Simulation summary

| Compound | Symmetry | System | Functional | Remark | Result | expt. |
|---|---|---|---|---|---|---|
| Ge2InSbTe5 | P3m1 | -1.5% [1-100] uniaxial strain | rVV10 | - | E_strain 0.882 meV per atom; longitudinal stress in uniaxial tension (+) or compression (−) -0.594 GPa | - |
| rock salt tin monosulfide | Fm-3m | at the lattice parameters of PbS | DFT (PBEsol) | - | bulk modulus 44 GPa | SnS (Pnma): bulk modulus 36.6 GPa (synchrotron powder XRD under pressure) |
| MnPt3O8 | C2/m | - | DFT (PBE) | - | V/N 10.7 A^3/atom | - |
| Ba3ZrPb2O9 | P-3m1 | - | SevenNet-0+D3(BJ) (machine-learned potential) | without LO-TO splitting | highest phonon wavenumber at q = 0 (without LO–TO splitting) 701 cm⁻¹ | - |
| Nb3Co3SnGeSi2 | Pm | - | rev-vdW-DF2 | - | electronic density of states near the Fermi level (within about 0.2 eV) 0.885 states/eV per atom | - |
| NbSbO5 | Cc | - | HSE06@PBE | - | theoretical band gap 3.78 eV | - |
| In3AlSb2As2 | C2 | -0.8% (100) biaxial strain | hybrid DFT (HSE06) | - | theoretical min. direct gap 0.637 eV | - |
| TiSiC2 | P3m1 | P3m1 site ordering, fraction of unlike pairs = 38% | PET-OMat-S (machine-learned potential) | - | bulk modulus 176 GPa | - |
| TiMoS4 | Pm | - | PBE+D3(BJ) | - | electronic density of states near the Fermi level (within about 0.2 eV) 0.574 states/eV per atom | - |
| niobium diselenide (NbSe2) | - | two-dimensional crystal | DFT (r2SCAN) | - | workfunction 5.72 eV | - |
| HfTi3O8 | Immm | - | DFT (PBE) | - | lowest optical-branch frequency at the BZ center (negative for an imaginary mode) -141.9 cm⁻¹ | - |
| cesium strontium chloride (CsSrCl3) | P1 | - | revPBE+D3(BJ) | - | conduction-band effective mass 0.44 m0 | - |